When ordered Hg0.8Zn0.2S (I-4m2) is calculated with SevenNet-0 (machine-learned potential), the Hill shear modulus is 13.84 GPa, the Young's modulus E in the Hill approximation is 38.06 GPa, the C11 is 73.46 GPa, the C12 is 30.68 GPa, the C13 is 45.78 GPa and the C33 is 66.90 GPa.
We ran DFT-r2SCAN on CoAl3 (P4/mmm) and found that its average DOS within approximately ±0.2 eV of the Fermi level is 0.410 states/eV per atom, its average electron speed at the Fermi level is 6.251 10⁵ m/s, its isotropically averaged Drude plasma energy is 6.215 eV, its Drude ħω_p (ab-plane component) is 6.192 eV, its Drude plasma energy ħω_p along the c axis is 6.260 eV and its mean ρ_0 × λ over crystal directions is 10.05 10⁻¹⁶ Ω m².
We ran DFT-r2SCAN on ordered In0.5Al0.5P (P3m1) (at 2 GPa) and found that its mean atomic volume is 22.4 Å³ per atom.
When Al3BN2P2 (P-4m2) is calculated with HISS, the compression modulus is 167 GPa.
We ran DFT-PBEsol on Ba2TlTaO6 (Fm-3m) and found that its frequency of the lowest Γ-point optical mode (negative values denote imaginary frequencies) is -112.3 cm-1.
When Rb4Br3I (Cmmm) is calculated with LC-ωPBE, the Debye temperature from elastic constants is 128.4 K.
We ran DFT-PBEsol on InSi5 (P4/mmm) (on the lattice of InAl5) and found that its average DOS within approximately ±0.2 eV of the Fermi level is 0.463 states/eV per atom, its isotropically averaged Drude plasma energy is 10.99 eV, its Drude ħω_p (ab-plane component) is 12.30 eV, its Drude plasma energy ħω_p along the c axis is 7.739 eV, its mean ρ_0 × λ over crystal directions is 5.778 10⁻¹⁶ Ω m² and its basal-plane ρλ is 4.727 10⁻¹⁶ Ω m².
When ZrSn2S5Se (P3m1) is calculated with rVV10, the mean atomic volume is 23.9 Å³ per atom.
We ran r2SCAN+D3(BJ) on Li4NI (P4/nmm) (remark: without LO-TO splitting) and found that its highest Γ-point phonon frequency is 729 cm-1.
We ran DFT-HSE06 on Mg3GeC2N6 (C2/m) (remark: doubtful: the cell and its end members may not have kept one structure) and found that its ΔE_mix vs. R-3m MgCN2 and R-3m MgGeN2 is 208.7 meV/atom.
When AuZnGe (F-43m) is calculated with DFT (LDA), the average DOS within approximately ±0.2 eV of the Fermi level is 0.295 states/eV per atom and the average electron speed at the Fermi level is 10.34 10⁵ m/s.
When CdIn2S4 (I-42m) is calculated with DFT-PBEsol, the frequency of the lowest Γ-point optical mode (negative values denote imaginary frequencies) is 66.92 cm-1.
We ran r2SCAN+SOC on La4Ag3Zn (P4/mmm) (at 8 GPa) and found that its mean atomic volume is 24.3 Å³ per atom.
When GdFe2Si2 (I4/mmm) is calculated with PET-OMat-S (machine-learned potential), the mean atomic volume is 15.2 Å³ per atom.
We ran vdW-DF2 on SrCdOTe (P63mc) and found that its mean atomic volume is 28.3 Å³ per atom.
When W3SiGe5 (C2) (+5.4% shear strain between [001] and [010]) is calculated with PET-MAD-S 1.6 (machine-learned potential), the frequency of the lowest Γ-point optical mode (negative values denote imaginary frequencies) is 119.1 cm-1.
When LiGaO2 (R-3m) is calculated with DFT-HSE06, the mean atomic volume is 10.8 Å³ per atom. Experimentally, LiGaO2 (Pna21) has a volume of 10.75 Å³/atom (diffraction).
When CuTiSn (P6_3mc) is calculated with DFT-PBEsol (remark: without LO-TO splitting), the highest Γ-point phonon frequency is 239 cm-1.
When BN (Fmm2) is calculated with HISS, the calculated lowest direct bandgap is 6.731 eV. In the lab, BN (hexagonal (layered), P63/mmc) shows a smallest direct gap of 6.42 eV (film, 300 K, photocurrent excitation spectroscopy).
We ran r2SCAN-L on Mg2ZrCu (I4/mmm) and found that its formation energy from the elements is -0.09 eV/atom.
When SrS2 (I4/mcm) (at 3 GPa) is calculated with PET-MAD-S 1.6 (machine-learned potential), the mean atomic volume is 22.9 Å³ per atom.
When GaAl3P2Sb2 (R3m) (+1.2% shear strain between [11-20] and [1-100]) is calculated with GAM, the calculated band gap E_g is 0.00 eV.
We ran DFT-PBEsol on Sr3As2 (P-3m1) and found that its a-axis lattice constant is 5.206 Å, its cell parameter along the c axis is 6.721 Å, its density is 4.343 g/cm³, its mean NN distance is 3.130 Å and its average distance d_avg from As to the 8 nearest atoms is 3.245 Å.
When Rb4Li2BiSb (Amm2) is calculated with SevenNet-0+D3(BJ) (machine-learned potential), the formation energy from the elements is -0.41 eV/atom.
We ran DFT-HSE06 on Mg6SeSTe4 (C2/m) and found that its density is 4.496 g/cm³, its mean NN distance is 2.823 Å, its a-axis lattice constant is 21.09 Å, its unit cell dimension b is 4.057 Å, its cell parameter along the c axis is 7.025 Å and its conventional unit cell angle β is 109.4 deg.
We ran DFT (LDA) on BaO (P6_3mc) and found that its frequency of the lowest Γ-point optical mode (negative values denote imaginary frequencies) is 42.28 cm-1, its average ε_∞ is 4.075, its n_avg (long-wavelength limit, mean over directions) is 2.019 and its birefringence (n_e − n_o) is 0.051. As measured, BaO (Fm-3m) has an electronic permittivity of 3.9 (square of refractive index) and a refractive index of 1.98 (at 589 nm, made by fusion).
We ran PET-OMAD-S (machine-learned potential) on Ti3W3Si4 (Amm2) and found that its compression modulus is 199 GPa.
When Cd3ZnSeTe3 (R3m) is calculated with PET-OMAD-S (machine-learned potential), the Hill shear modulus is 15.54 GPa, the Young's modulus E in the Hill approximation is 41.75 GPa, the C11 is 67.90 GPa, the C12 is 32.79 GPa, the C13 is 30.05 GPa and the C33 is 78.22 GPa.
We ran PET-OMat-S (machine-learned potential) on Nb2PdSi2 (Immm) (+0.75% uniaxial strain along [100]) and found that its frequency of the lowest Γ-point optical mode (negative values denote imaginary frequencies) is 107.6 cm-1.
We ran rev-vdW-DF2 on PbSc2S4 (R-3m) (remark: without LO-TO splitting) and found that its highest Γ-point phonon frequency is 337 cm-1.
We ran r2SCAN+rVV10 on ScBiSb2Te6 (R3m) and found that its a-axis lattice constant is 4.267 Å, its cell parameter along the c axis is 62.10 Å, its density is 6.424 g/cm³ and its mean NN distance is 2.994 Å.
When SrCu2Ge (R-3m) is calculated with MACE-MPA-0 (machine-learned potential) (remark: without LO-TO splitting), the highest Γ-point phonon frequency is 199 cm-1.